DFT results

formula & symmetry & case & functional & remark & result & experiment \\
\hline
Hg$_4$In$_5$Se & No. 166 & (112) face & r²SCAN+rVV10 & - & E$_{surf}$ 0.51 J m⁻² & - \\
benitoite-type BaSi$_4$O$_9$ & - & (10$\bar{1}$1) face & r2SCAN meta-GGA & perhaps lowered by a distortion & E$_{surf}$ 1.56 J m⁻² & - \\
NiPdPtGe & Fmmm & - & r2SCAN meta-GGA & - & ΔH$_f$ -0.33 eV/atom & - \\
AgZn$_3$InS$_5$ & No. 20 & - & r2SCAN meta-GGA & - & mean atomic volume 21.4 Å3/atom & - \\
EuGaGe & No. 194 & - & r2SCAN meta-GGA & - & mean atomic volume 23.1 Å3/atom & volume 23.68 Å³/atom (292 K, diffraction) \\
Pr$_2$Pd$_2$Ag & No. 127 & - & r2SCAN meta-GGA & - & shear modulus of elasticity 22 GPa; Young's modulus 60 GPa & - \\
La2BiO2 & I4/mmm & - & r²SCAN+rVV10 & - & theoretical density 7.39 g/cm3; formation energy with respect to competing phases -104 meV per atom; cohesive energy per atom 6.30 eV/atom; Fermi-level density of states 0.15 per eV per atom & - \\
Hf$_3$MnFe$_8$ & No. 156 & (10$\bar{1}$1) face & r2SCAN meta-GGA & - & E$_{surf}$ 2.56 J m⁻² & - \\
Hf$_2$TiSi$_2$ & No. 127 & - & DFT (PBEsol) & - & ΔH$_f$ -0.85 eV/atom & - \\
NaLa$_2$CuW$_4$O$_{16}$ & No. 1 & - & HSE06 hybrid DFT & - & calculated VBM–CBM gap 3.00 eV & - \\
tetragonal GeS2 & I-42d & (110) surface & band alignment in G0W0 (on r²SCAN's bands) & - & G0W0 ionization potential 7.53 eV; one-shot GW electron affinity at the most stable facet 3.45 eV & - \\
Ba$_{16}$YZr$_7$O$_{32}$ & No. 123 & - & r2SCAN meta-GGA & - & shear modulus of elasticity 57 GPa; Young's modulus 147 GPa & - \\
CeAl$_4$ & No. 139 & - & r2SCAN meta-GGA & the magnetic order is undecided & largest local moment 0.98 μB; saturation magnetization 0.12 T; absolute value of the spin polarization at E$_F$ 31 %; energy gain of the FM state over the most stable alternative spin configuration 0.0 meV per magnetic atom & - \\
Magnéli phase V$_5$O$_9$ & No. 2 & (121) face & r²SCAN+U+rVV10 & - & vacuum work function 5.42 eV & - \\
HgIn$_2$SiAs$_4$ & No. 121 & - & HSE06+D3 & - & calculated VBM–CBM gap 0.71 eV & - \\
Ag$_2$MgGeTe$_4$ & No. 82 & - & r2SCAN meta-GGA & - & high-frequency dielectric constant ε$_∞$ (r2SCAN) 9.85 & - \\
Sc2Co2Ni15 & R-3m & - & r2SCAN meta-GGA & - & theoretical density 8.05 g/cm3; formation energy with respect to competing phases 46 meV per atom; cohesive energy per atom 4.73 eV/atom; Fermi-level density of states 0.96 per eV per atom & - \\
MoSi & P4/nmm & - & DFT (PBEsol) & - & net spin moment 0.00 μB per atom & - \\
ZrAuGa2 & P4/mmm & neutral Ga vacancy & DFT (PBEsol) & - & vacancy-induced change in total magnetic moment 0.00 μB & - \\
Cu16Hg7RuSi8Te24S8 & Cm & (111) surface & r²SCAN+rVV10 & - & E$_{surf}$ 0.48 J m⁻² & - \\
epsilon-Ag$_3$Sn & No. 59 & - & r²SCAN+rVV10 & - & theoretical density 9.95 g/cm3; formation energy with respect to competing phases -1 meV per atom; cohesive energy per atom 3.24 eV/atom; Fermi-level density of states 0.26 per eV per atom & density 9.93 g/cm³ (Cu3Ti type (oP8)) \\
U2Pt2In & P4/mbm & - & r2SCAN meta-GGA & - & theoretical density 14.41 g/cm3; formation energy with respect to competing phases -15 meV per atom; cohesive energy per atom 5.74 eV/atom; Fermi-level density of states 1.02 per eV per atom & - \\
ordered MgTe$_{0.5}$Se$_{0.5}$ & No. 160 & argon in an interstitial position & r²SCAN+rVV10 & - & E$_{bind}$ (single Ar interstitial) -1.87 eV; volume occupied by a single inserted Ar atom 24.1 Å³; change in total cell magnetisation on addition of one argon atom 0.00 μB & - \\
BaAu$_2$ & No. 191 & (20$\bar{2}$1) face & r2SCAN meta-GGA & - & vacuum work function 3.23 eV & - \\